Within HSE06@PBE, the (001) face of sanmartinite (zinc tungsten oxide) (7.5 Å slab) is found to have a calculated band gap of 4.6 eV.

Within r2SCANh, ordered Zr0.5Ti0.5O2 [P21, monoclinic] is found to have a calculated band gap of 3.8 eV. In the lab, Zr0.5Ti0.5O2 (alloy, Pbcn) shows a band gap of 3.65 eV (diffuse reflectance at room temperature).

A sheet of ordered InSe0.5S0.5 [R3m, rhombohedral] (thickness of 3 layers) was studied in HSE, where its calculated band gap equals 1.8 eV.

Within LDA, AgCuO2 [C2/m, monoclinic] is found to have a calculated band gap of 0.0 eV.

ordered W0.5Mo0.5Te2 [Pmmn, orthorhombic] was studied in LDA, where its calculated band gap equals 0.8 eV.

Si3C [P3m1, trigonal] was studied in GGA-PBEsol, where its calculated band gap equals 0.0 eV.

The (010) face of γ-aluminium hydride (11.0 Å slab) was studied in GGA-PBEsol, where its calculated band gap equals 2.7 eV. Experimentally, bulk AlH3 (R-3c) has an optical gap of 3.72 eV (powder, UV-vis diffuse reflectance absorption edge).

Al2Ga2P3As [Amm2] was studied in GW (G0W0 from PBEsol), where its calculated band gap equals 1.9 eV.

The (100) surface of Au3In [I4/mmm] (8.3 Å film) was studied in revPBE, where its calculated band gap equals 0.0 eV.

Within revPBE, a sheet of Tl2HF is found to have a calculated band gap of 1.6 eV.

Within PBE0@PBE, the (10-10) face of zinc monoxide (5.7 Å slab) is found to have a calculated band gap of 3.7 eV. Experiment gives bulk ZnO (wurtzite, P63mc) a band gap of 3.35 eV (300 K, direct).

Within PBE+D3, monoclinic GaTe [C2/m] is found to have a calculated band gap of 0.8 eV. Experimentally, it has a band gap of 1.65 eV (room-temperature photoluminescence peak).

zirconium oxide [P42/nmc, tetragonal] was studied in r2SCAN+rVV10, where its calculated band gap equals 4.6 eV. When it is measured, the band gap is 5.8 eV (tetragonal).

Within HSE, the (010) face of ScCu3In2O6 [C2/m, monoclinic] (14.8 Å slab) is found to have a calculated band gap of 1.7 eV.

CoNiP2 [Pmma] was studied in LAK, where its calculated band gap equals 0.0 eV.

Within HSE03, GeSb2SeTe3 [R3m, rhombohedral] is found to have a calculated band gap of 0.5 eV.